TPSS predicts that Hf3ZrV2Re6 in P3m1 (remark: doubtful: it includes the strain energy of another functional's geometry) has a mixing energy relative to Hf2VRe3 and Zr2VRe3 in the P63/mmc structure of 0.144 meV atom⁻¹. DFT-PBEsol predicts that the (11-20) surface of PbGe3 in P3m1 (10.5 Å film) has a vacuum work function of 4.43 eV. AM05 predicts that the neutral V(I) defect (site 2 of 4) in Cs3La3Si2I4 in Cc (cell size N_atoms = 24) has a total magnetization of the cell of 1 Bohr magnetons and a maximum local spin moment of 0.434 Bohr magnetons. PET-OMat-S+D3(BJ) (machine-learned potential) gives Ti3VO8 in Cm a volume per atom of 12.0 Å3/atom. PBE+D3(BJ) gives 3R-tantalum disulphide a volume per atom of 18.7 Å3/atom. When TaS2 (Fmm2) is measured, the volume is 35.06 Å³/atom (diffraction). PET-OMAD-S+D3(BJ) (machine-learned potential) predicts that the Sb(Ge) defect in Ti4GeC3 in P-43m (substituted fraction x = 1/4) has a substitutional energy of -0.11 eV. DFT-PBEsol gives a neutral Sb interstitial in Ga2AlBSb4 in R3m (32-atom cell) a greatest distance moved by any host atom of 1.107 angstrom. DFT-PBEsol gives a (010)-oriented surface of PtGeO3 in Cc (film thickness 17.6 Å) a calculated VBM–CBM gap of 0.40 eV. hybrid DFT (HSE06) predicts that 2H-WSe2 in P63/mmc has a calculated widest band gap in the vicinity of the Fermi level of 1.392 eV and a calculated energy separation between the highest filled and lowest empty states of 1.392 eV. When it is measured, the band gap is 1.3 eV (2H, time-resolved ARPES). hybrid DFT (HSE06) predicts that the Sb(Te) defect in CdHgSTe in R3m (substituted fraction x = 1/7) has a maximum local spin moment of 0.336 Bohr magnetons. DFT (LDA) gives a sheet of InI in Cmcm (3 layers) a valence band maximum below the vacuum level of 4.93 eV. DFT-PBE predicts that a (110)-oriented surface of Ta2O5 (tantalum(V) oxide) in Cmmm (film thickness 11.0 Å) has a CBM depth below vacuum of 3.97 eV. Experiment gives Ta2O5 (phase not stated) an electron affinity of 3.3 eV.